With SevenNet-l3i5 (machine-learned potential), we obtain for AsInO$_3$ in Pnma, No. 62 a bulk modulus K of 100 GPa.
With r2SCAN, we obtain for GePb5C2 in Pm (remark: doubtful: the k-mesh, or the interpolation on it, may be too coarse) an electronic DOS in a window of about ±0.2 eV centered on the Fermi energy of 0.379 states/eV per atom.
Calculations on the iron bismuth telluride FeBiTe in P2$_1$/c, No. 14 with PET-OMat-S (machine-learned potential) (remark: without LO-TO splitting) yield a highest phonon wavenumber at q = 0 (without LO–TO splitting) of 263 cm-1.
Calculations on the titanium manganese selenide TiMn$_2$Se$_6$ in P-3m1, No. 164 (at 3 GPa) with r2SCAN+rVV10 yield an electronic DOS in a window of about ±0.2 eV centered on the Fermi energy of 0.313 states/eV per atom, a near-E$_F$ spin polarization of 63.06 % and a maximum atom-resolved spin moment of 3.334 μB.
With LDA, we obtain for the lutetium indium aluminum oxide LuInAl$_2$O$_6$ in P4/mmm, No. 123 an electronic DOS in a window of about ±0.2 eV centered on the Fermi energy of 0.103 states/eV per atom.
Calculations on Mg$_6$S$_3$SeTe$_2$ in Cm, No. 8 with PET-OMat-S (machine-learned potential) yield a Hill shear modulus of 15.45 GPa, an E$_{Hill}$ of 41.42 GPa, a Poisson's ratio from the Hill-averaged bulk and shear moduli of 0.341, a polycrystalline longitudinal sound velocity of 4.664 km s⁻¹, a polycrystalline shear wave velocity of 2.293 km s⁻¹ and an elastic-constant Debye temperature T$_D$ of 255.1 K.
Calculations on ScCu2Zn in Pm-3m with PBEsol yield an electronic DOS in a window of about ±0.4 eV centered on the Fermi energy of 0.556 states/eV per atom and a total energy with respect to the Fm-3m-ordered phase of 65.37 meV/atom.
With MACE-MPA-0 (machine-learned potential), we obtain for Sc$_3$Ir$_2$Hg$_3$ intermetallic in P-62m, No. 189 a C$_{44}$ of 35.91 GPa, a Poisson's ratio from the Hill-averaged bulk and shear moduli of 0.320, a polycrystalline longitudinal sound velocity of 3.443 km s⁻¹, a polycrystalline shear wave velocity of 1.772 km s⁻¹ and an elastic-constant Debye temperature T$_D$ of 219.2 K.
Calculations on Ga2TeSe in P63mc with rev-vdW-DF2 yield a volume of 27.9 Å³/atom.
With PBEsol, we obtain for MnCu$_4$In$_3$ intermetallic in P3m1, No. 156 a heat of formation of 0.29 eV/atom.
With HSE06, we obtain for Sn$_2$H$_2$Cl$_4$ in P2$_1$/c, No. 14 (at 1 GPa) a calculated smallest direct gap of 4.297 eV and a directionally averaged hole effective mass (harmonic mean) of 1.510 m_0.
Calculations on NiCuAl in Imma (at 4.5 GPa) with EAM (force field) yield a volume of 13.2 Å³/atom.
Calculations on alpha-BeI$_2$ with LDA+SOC yield a directionally averaged hole effective mass (harmonic mean) of 0.648 m_0.
With SevenNet-0 (machine-learned potential), we obtain for the lithium osmium ruthenium fluoride Li$_2$OsRuF$_{12}$ in C2, No. 5 a bulk modulus K of 24 GPa.
Calculations on Fe2Ni9Pb in P4/mmm (on the lattice of Fe2Ni9Ge) with MACE-MPA-0 (machine-learned potential) yield a C$_{44}$ of 124.8 GPa, a Poisson's ratio from the Hill-averaged bulk and shear moduli of 0.327, a polycrystalline longitudinal sound velocity of 6.148 km s⁻¹, a polycrystalline shear wave velocity of 3.115 km s⁻¹ and an elastic-constant Debye temperature T$_D$ of 463.9 K.
Calculations on Tl2LiAlH6 in Fm-3m with LDA yield a volume of 11.3 Å³/atom.
Calculations on Lu$_2$SbBi in R-3m, No. 166 with SOGGA yield a volume of 27.6 Å³/atom.
Calculations on C$_{12}$H$_9$NOS$_2$ in P2$_1$/c, No. 14 (at 1 GPa) with rVV10 (remark: doubtful: the cell isn't fully relaxed) yield a volume of 10.1 Å³/atom. In experiments on C12H9NOS2 (P21/c) at ambient pressure, the volume is 11.04 Å³/atom (100 K, diffraction).
Calculations on ordered Ba$_{0.5}$Ca$_{0.5}$HfO$_3$ in P4/mmm, No. 123 with LC-ωPBE yield a calculated energy gap of 10.76 eV.
Calculations on VPd$_6$In intermetallic in P4/mmm, No. 123 with r2SCAN yield a volume of 15.2 Å³/atom.
Calculations on CuAuSn intermetallic in I4/mmm, No. 139 (+3% biaxial strain in the (001) plane) with r2SCAN yield a lattice strain perpendicular to the (001) planes of -3.200 %.
With PET-OMat-S (machine-learned potential), we obtain for Ni$_2$In$_3$Bi intermetallic in Fmm2, No. 42 a volume of 19.8 Å³/atom.
Calculations on the magnesium silver fluoride MgAg$_2$F$_8$ in I422, No. 97 with GW (G0W0 from PBEsol) yield a calculated energy gap of 3.92 eV.
With PBEsol, we obtain for ZnGeO$_3$ in Amm2, No. 38 a heat of formation of -1.60 eV/atom.
Calculations on TiMnAu$_6$ intermetallic in C2/m, No. 12 with HSE06 yield a calculated energy gap of 0.00 eV.
Calculations on the palladium niobium sulfide Pd$_3$Nb$_2$S$_8$ in P-3m1, No. 164 with r2SCAN+D3(BJ) yield a volume of 23.9 Å³/atom.
With r2SCAN, we obtain for Sn$_3$Ti$_3$C$_4$Ge$_2$ in P3m1, No. 156 (at 1 GPa) a calculated energy gap of 0.00 eV.
Calculations on HfFe$_4$Pd intermetallic in F-43m, No. 216 with HSE06 yield a heat of formation of -0.18 eV/atom.
With rSCAN, we obtain for the magnesium copper phosphide MgCu$_4$P$_2$ in P4$_2$/mnm, No. 136 (remark: doubtful) an electronic DOS in a window of about ±0.4 eV centered on the Fermi energy of 0.125 states/eV per atom.
With SevenNet-l3i5 (machine-learned potential), we obtain for the calcium zirconium lead oxide CaZrPb$_2$O$_6$ in F-43m, No. 216 (remark: without LO-TO splitting) a highest phonon wavenumber at q = 0 (without LO–TO splitting) of 796 cm-1.
With EAM (force field), we obtain for W8Pt in I4/mmm a bulk modulus K of 284 GPa.
With r2SCAN+rVV10, we obtain for the lead cadmium bromide Pb$_2$CdBr$_6$ in P-31m, No. 162 a mass per unit volume of 5.556 g cm⁻³, a nearest-neighbor distance averaged over all atoms of 2.858 Å, a unit-cell edge length a of 7.401 Å, a unit cell dimension c of 6.340 Å and a Br-site bond length averaged over the 3 nearest neighbours of 2.959 Å.